{"compound": "SrMgPt4Sn2", "space_group": "R-3m, #166", "method": "PET-OMAD-S (machine-learned potential)", "volume [Å³ per atom]": 19.8}
{"compound": "NbMoCr3C2", "space_group": "Cm, #8", "system": "uniaxial strain ∥ [001]: -2%", "method": "PBEsol", "volume [Å³ per atom]": 10.5}
{"compound": "In3S4", "space_group": "C2/m, #12", "method": "r2SCAN", "volume [Å³ per atom]": 23.1, "measured": "In3S4 (Fd-3m): volume = 22.02 Å³/atom (diffraction)"}
{"compound": "Mn2CoPb", "space_group": "F-43m, #216", "method": "SOGGA", "volume [Å³ per atom]": 14.1}